## SnSi in F-43m, -1.5% biaxial strain in the (111) plane
GFN1-xTB (tight binding) results
mean atomic volume: 27 Å³/atom

## Ba2SrTi3O9 in Amm2, -1.5% biaxial strain in the (001) plane
SevenNet-l3i5 (machine-learned potential) results
mean atomic volume: 13 Å³/atom

## monoclinic SiTeBr2 in C2/m, #12
LDA results
mean atomic volume: 27 Å³/atom

## rhombohedral Al2NP in R3m, #160
r²SCAN results
mean atomic volume: 15 Å³/atom

## willemite-II Si3N4 in I-43d, at 16 GPa
GFN1-xTB (tight binding) results
mean atomic volume: 10 Å³/atom
experimental value: Si3N4 (P63/m) at ambient pressure: volume 10.40 Å³/atom (295 K, diffraction)

## monoclinic ScVAlAs in Pm, #6
PET-OMat-S (machine-learned potential) results
mean atomic volume: 17 Å³/atom

## RbLaSn2O6 in P4/mmm, +1.5% biaxial strain in the (100) plane
MACE-MPA-0 (machine-learned potential) results
mean atomic volume: 14 Å³/atom

## monoclinic YLaSi2O7 in C2, #5
SevenNet-0 (machine-learned potential) results
mean atomic volume: 14 Å³/atom

## rhombohedral Hf3Zr2N5 in R-3m, #166, at a pressure of 8 GPa
PBEsol results
mean atomic volume: 11 Å³/atom

## monoclinic IrPt7Si8 in Pm, #6
PET-OMat-S (machine-learned potential) results
mean atomic volume: 15 Å³/atom

## rhombohedral CrAl3O6 in R3, #146
PET-OMat-S (machine-learned potential) results
mean atomic volume: 9 Å³/atom

## orthorhombic CdHg4STe4 in Imm2, #44
PBE results
mean atomic volume: 34 Å³/atom